Calculated properties

trigonal MnFe<sub>4</sub>Co [P3m1, No. 156], (11-20)-oriented surface, 7.3 Å film
functional: GGA-PBEsol
remark: doubtful
magnetic moment: 0.97 μB/atom

orthorhombic Fe<sub>4</sub>Co<sub>3</sub>Mn [Pmmm, No. 47]
functional: GGA-PBEsol
magnetic moment: 2.13 μB/atom

MnGe [P6/mmm], (10-10) surface, 15.9 Å film
functional: optB86b-vdW
magnetic moment: 0.99 μB/atom

trigonal CoCu<sub>2</sub>Al<sub>3</sub> [P3m1, No. 156], (11-20)-oriented surface, 4.1 Å film
functional: HSE
remark: doubtful
magnetic moment: 0.29 μB/atom

tetragonal CrIr<sub>2</sub>Rh [I-4m2, No. 119]
functional: r²SCAN
magnetic moment: 0.45 μB/atom

tetragonal Ti<sub>5</sub>Co<sub>4</sub>Cu [P4/mmm, No. 123]
functional: r²SCAN
magnetic moment: 0.27 μB/atom

hexagonal CrIr<sub>2</sub> [P-62m, No. 189], (10-10)-oriented surface, 12.4 Å film
functional: BLYP
magnetic moment: 0.24 μB/atom

NdPt [Cmcm]
functional: HSE
magnetic moment: 1.60 μB/atom

Ni [Fm-3m], (111) surface, 8.0 Å film
functional: GGA-PBEsol
magnetic moment: 0.65 μB/atom

TiAu<sub>2</sub>Al, thin (110)-oriented layer, about 9 Å thick
functional: TASK
magnetic moment: 0.38 μB/atom

tetragonal Co<sub>8</sub>Al<sub>3</sub>B [P422, No. 89]
functional: r²SCAN
magnetic moment: 0.96 μB/atom

tetragonal NdTeCl [P4/nmm, No. 129], (001)-oriented surface, 8.0 Å film
functional: HSE
magnetic moment: 1.00 μB/atom

RuCo2Al, (110) film, about 8 Å thick, with Ti for the outermost Al
functional: r²SCAN
remark: doubtful
magnetic moment: 0.95 μB/atom

monoclinic Ag<sub>2</sub>ZnCoTeO<sub>6</sub> [C2, No. 5]
functional: PBEsol+SOC
magnetic moment: 0.27 μB/atom

orthorhombic SrNiF<sub>4</sub> [Cmc2<sub>1</sub>, No. 36], (010)-oriented surface, 21.5 Å film
functional: LDA
remark: not the ground state
magnetic moment: 0.33 μB/atom

monoclinic Sc<sub>2</sub>V<sub>3</sub>O<sub>8</sub> [C2/m, No. 12]
functional: r2SCAN+rVV10
magnetic moment: 0.38 μB/atom

tetragonal Fe<sub>2</sub>PtNi [I4/mmm, No. 139], (100)-oriented surface, 5.5 Å film
functional: r2SCAN+rVV10
magnetic moment: 1.87 μB/atom

hexagonal MnCo<sub>3</sub> [P-6m2, No. 187]
functional: WC
remark: doubtful
magnetic moment: 0.66 μB/atom
experiment: Co0.75Mn0.25 (alloy, Fm-3m): saturation moment per atom = 0.5 μB (magnetisation)

TaNi<sub>2</sub>Al, thin (110)-oriented layer, about 13 Å thick, with Fe for the outermost Ni
functional: r²SCAN
magnetic moment: 0.27 μB/atom

orthorhombic ZrTi<sub>2</sub>Co<sub>6</sub>P<sub>6</sub> [Fmmm, No. 69]
functional: GGA-PBEsol
remark: doubtful: it relaxed to a cell whose proportions differ from the given one's by over 8%
magnetic moment: 0.18 μB/atom

monoclinic Fe<sub>6</sub>Al<sub>2</sub>GaB<sub>6</sub> [C2/m, No. 12]
functional: r²SCAN
magnetic moment: 0.60 μB/atom

2H-VSe<sub>2</sub>, free-standing 2D crystal, 2 layers
functional: HLE17
magnetic moment: 0.33 μB/atom

trigonal Mn<sub>2</sub>ZnO<sub>6</sub> [P-31m, No. 162], (10-10)-oriented surface, 12.4 Å film
functional: GGA-PBEsol
magnetic moment: 0.44 μB/atom

monoclinic BaSrCrO<sub>4</sub> [P2<sub>1</sub>/m, No. 11], (010)-oriented surface, 5.8 Å film
functional: r2SCAN+rVV10
magnetic moment: 0.29 μB/atom